In the lab, CdIn2Te4 (I-4) at ambient pressure shows a band gap of 1.15 eV (293 K, indirect, unpolarized, optical absorption). HSE gives defect chalcopyrite CdIn2Te4 (at 3 GPa) a computed bandgap energy of 1.68 eV.
Stillinger-Weber (force field) predicts that ordered CdS0.5Se0.25Te0.25 (space group I-42m, No. 121) (remark: without LO-TO splitting) has a highest-frequency Γ mode without LO–TO splitting of 365 1/cm.
PET-OMAD-S (machine-learned potential) predicts that LaRu2In2C (space group P4/mmm, No. 123) has a softest optical mode frequency at q = 0 (negative if unstable) of -35.00 1/cm.
evGW0@r2SCAN predicts that Al2ZrO5 (space group Cmcm, No. 63) (+1% (001) biaxial strain) has a computed bandgap energy of 7.34 eV.
LDA predicts that Zr3Sb2 (space group R-3m, No. 166) has a volume of 23.5 Å³/atom.
r²SCAN gives TaRhNiCu (space group I-4m2, No. 119) a lattice parameter a of 3.814 Å, a cell length c of 7.287 Å, a density ρ of 12.72 g cm⁻³ and a mean nearest-neighbour distance of 2.637 Å.
GGA-PBEsol gives GaNbF6 (space group Fm-3m, No. 225) (remark: without LO-TO splitting) a highest-frequency Γ mode without LO–TO splitting of 659 1/cm.
GFN1-xTB (tight binding) gives B3N2As (space group I-4m2, No. 119) (under uniaxial strain of -3.6% in the [001] direction, other dimensions fixed) an E(ε) − E(0) of 17.14 meV per atom and a σ (uniaxial, tension positive) of -18.81 GPa.
HSE gives Ra2LaMoO6 (space group Fm-3m, No. 225) (-0.5% (001) biaxial strain) a DOS within ~0.2 eV of E_F of 0.322 states/eV per atom, an E(ε) − E(0) of 0.728 meV per atom and a mean in-plane stress (negative in compression) of -1.470 GPa.
HSE gives ordered SrMg0.5Zn0.5 (space group P4/mmm, No. 123) (shear strain of +1.12% between the [100] and [001] directions) a computed bandgap energy of 0.00 eV.
SCAN gives NiY2SiO6 (space group R-3, No. 148) a magnetic moment per atom of 0.20 μB per atom.
BEEF-vdW predicts that BaAu2HfSe3S (space group P1, No. 1) has a formation energy per atom of -1.06 eV/atom.
SevenNet-0 (machine-learned potential) gives Hf5ZrO6 (space group P-6, No. 174) (shear strain of +1.5% between the [1-100] and [0001] directions) a softest optical mode frequency at q = 0 (negative if unstable) of 81.87 1/cm.
rev-vdW-DF2 predicts that Ti2MoCu (space group P4/mmm) has a DOS within ~0.2 eV of E_F of 0.977 states/eV per atom and a mean Fermi velocity ⟨v_F⟩ of 3.156 10⁵ m/s.
GGA-PBEsol predicts that ordered Al0.75In0.25P (space group Cm, No. 8) has a volume of 21.5 Å³/atom.
r²SCAN gives VNi2Ag (space group P4/mmm, No. 123) a formation energy per atom of 0.05 eV/atom.
LDA gives CdZn5S4Te2 (space group Cm, No. 8) a computed lowest direct band-gap energy E_dir of 0.596 eV.
PET-OMat-S+D3(BJ) (machine-learned potential) gives ZnSiN2 (space group R-3m, No. 166) (at 2 GPa) a volume of 8.5 Å³/atom.
Measurements on Si (P63/mmc) find a highest zone-centre phonon of 516 cm⁻¹ (4-layer polytype, powder, Raman at room temperature). r²SCAN gives hexagonal diamond Si (space group P63/mmc) (remark: without LO-TO splitting) a highest-frequency Γ mode without LO–TO splitting of 514 1/cm.
r²SCAN predicts that La4Sc (space group R-3m, No. 166) (at 0.5 GPa) has a volume of 33.6 Å³/atom.
In experiments on unstrained Bi2Se2Te (rhombohedral tetradymite-type, R-3m), the highest zone-centre phonon is 159 cm⁻¹ (300 K, polarised micro-Raman). GFN1-xTB (tight binding) gives skippenite (Bi2Se2Te) (space group R-3m, No. 166) (shear strain of +2.4% between the [1-100] and [11-20] directions) (remark: without LO-TO splitting) a highest-frequency Γ mode without LO–TO splitting of 207 1/cm.
r2SCANh predicts that Rb2MgCdAs2 (space group P-4m2) has a computed bandgap energy of 1.34 eV.
r²SCAN gives SnSi4O9 (space group C2, No. 5) a maximum phonon frequency at Γ (simulation cell) of 1105 1/cm.
GGA-PBEsol predicts that GeBiF5 (space group C2/c, No. 15) has a m_e* of 0.55 m₀.
r2SCAN+D3(BJ)-ATM gives K2TiRuO6 (space group Fm-3m, No. 225) a computed bandgap energy of 0.00 eV.
mBEEF gives CoPt2Ni2 (space group I4mm, No. 107) a magnetic moment per atom of 0.89 μB per atom.
HSE gives Ba2Ta2O7 (space group Imma, No. 74) (shear strain of +3.6% between the [001] and [010] directions) a computed lowest direct band-gap energy E_dir of 4.703 eV, an E(ε) − E(0) of 6.060 meV per atom and a shear stress σ_s of 3.655 GPa.
GGA-PBEsol predicts that Ti2N (space group P-3m1, No. 164) (shear strain of +3.6% between the [11-20] and [1-100] directions) has a softest optical mode frequency at q = 0 (negative if unstable) of 191.2 1/cm.
rev-vdW-DF2 predicts that LaTaAs2 (space group R-3m, No. 166) (at the lattice parameters of LaHfAs2) has a computed bandgap energy of 0.00 eV.
r²SCAN gives Mg2SnO4 (space group Pbam, No. 55) a computed lowest direct band-gap energy E_dir of 3.745 eV.
PET-OMat-S (machine-learned potential) gives Ga4Al2N4SbP (space group Cm, No. 8) (+3% equibiaxial strain in (100), other strain components zero) a softest optical mode frequency at q = 0 (negative if unstable) of 55.21 1/cm.
MS1 gives VNb2Pt (space group P42/mmc) (remark: doubtful: it includes the strain energy of another functional's geometry) a formation energy per atom of -0.47 eV/atom.